C49 titanium disilicide, (001) facet, 7.1-Å-thick slab by DFT-PBE -> work function 4.42 eV; vs measured: TiSi2 (Fddd): work function = 4.53 eV (photoemission in ultrahigh vacuum)